tetragonal AuCu₃Al₂ (No. 141) | EAM (force field) | elastic tensor component C44: 49.88 GPa | Poisson's ratio (Voigt–Reuss–Hill average): 0.363
monoclinic Sr₂SeI₂ (No. 12) | rev-vdW-DF2 | arithmetic mean of the Voigt and Reuss shear moduli: 9.76 GPa | polycrystalline Young's modulus (Hill): 24.77 GPa | Poisson's ratio (Voigt–Reuss–Hill average): 0.270
Au3CuIn (Pmmn) | PBEsol (remark: without LO-TO splitting) | ω_max(Γ): 205 cm-1
trigonal Sc₂Se (No. 164), neutral Sc monovacancy, 27-atom host supercell | HSE06 | average DOS within approximately ±0.4 eV of the Fermi level: 0.707 states/eV per atom
rhombohedral magnesium bismuthide (Mg₃Bi₂) (No. 167) | PET-MAD-S 1.6 (machine-learned potential) | elastic tensor component C44: 12.60 GPa | Poisson's ratio (Voigt–Reuss–Hill average): 0.281 | speed of sound (longitudinal, polycrystalline): 3.107 km/s | shear sound speed (polycrystalline): 1.714 km/s | elastic-constant Debye temperature TD: 185.2 K; vs lab value: Mg3Bi2 (P-3m1): longitudinal speed of sound 3.12 km/s (polycrystal, resonant ultrasound spectroscopy), transverse speed of sound 1.52 km/s, Debye temperature 175 K (single crystal, calorimetric, T^3 term of low-temperature heat capacity)
tetragonal Cu₃AuLi₁₆ (No. 87) | HSE06 (remark: doubtful: it includes the strain energy of another functional's geometry) | E_mix (ref. AuLi₄ and CuLi₄, both I4/m): 0.010 meV per atom
orthorhombic MgHf₃Pt₂ (No. 26) | MACE-MPA-0 (machine-learned potential) | arithmetic mean of the Voigt and Reuss shear moduli: 41.46 GPa | polycrystalline Young's modulus (Hill): 112.2 GPa | Poisson's ratio (Voigt–Reuss–Hill average): 0.353 | speed of sound (longitudinal, polycrystalline): 3.720 km/s | shear sound speed (polycrystalline): 1.772 km/s | elastic-constant Debye temperature TD: 218.9 K
WSnTe4 (P1) | HSEsol | calculated band gap: 0.00 eV